PBE predicts that ordered Ge₀.₄Sn₀.₆ [#166] has a cell volume per atom of 31.4 Å³/atom.
PBEsol predicts that RbNb2O5 [Cmmm] (-1.5% biaxial strain in the (001) plane) has a cell volume per atom of 12.2 Å³/atom.
WC gives ordered Ga₀.₅In₀.₅N [#115] a cell volume per atom of 13.6 Å³/atom.
PET-MAD-S 1.6 (machine-learned potential) predicts that Sn₂Pb₃Si₃ [#160] (under biaxial strain of -2% in the (0001) plane) has a cell volume per atom of 30.7 Å³/atom.
PET-MAD-S 1.6 (machine-learned potential) predicts that zinc silicon diphosphide (ZnSiP₂) [#43] has a cell volume per atom of 18.9 Å³/atom.
rev-vdW-DF2 gives InBN₂ [#25] a cell volume per atom of 13.6 Å³/atom.
PBE predicts that antifluorite dipotassium telluride (external pressure of 1 GPa) has a cell volume per atom of 43.8 Å³/atom. In the lab, K2Te (Fm-3m) at ambient pressure shows a volume of 45.15 Å³/atom (diffraction).
PBEsol predicts that silver diphosphide (AgP₂) [#14] (under biaxial strain of -2% in the (001) plane) has a cell volume per atom of 18.0 Å³/atom. As measured, unstrained AgP2 (P21/c) has a volume of 18.76 Å³/atom (diffraction).
SevenNet-0+D3(BJ) (machine-learned potential) predicts that SrCaZr₂O₆ [#44] (external pressure of 10 GPa) has a cell volume per atom of 12.9 Å³/atom.
SevenNet-l3i5 (machine-learned potential) predicts that PdNi₅Al₆ [#12] has a cell volume per atom of 12.5 Å³/atom.
r²SCAN predicts that B6As [R-3m] has a cell volume per atom of 9.2 Å³/atom.
LDA gives TiCrN2 [P4/mmm] (-1.2% biaxial strain in the (110) plane) a cell volume per atom of 8.6 Å³/atom.
PBE+D3(BJ) gives WMoSe₃Te [#156] (under biaxial strain of -1% in the (0001) plane) a cell volume per atom of 20.4 Å³/atom.
LDA+U predicts that LiBiV₄O₁₂ [#2] (external pressure of 5 GPa) has a cell volume per atom of 10.8 Å³/atom.
PET-OMAD-S (machine-learned potential) gives Hf₂Rh [#140] a cell volume per atom of 18.8 Å³/atom.
PBE+U gives Li₂Eu₃Ni₆ [#229] a cell volume per atom of 16.7 Å³/atom.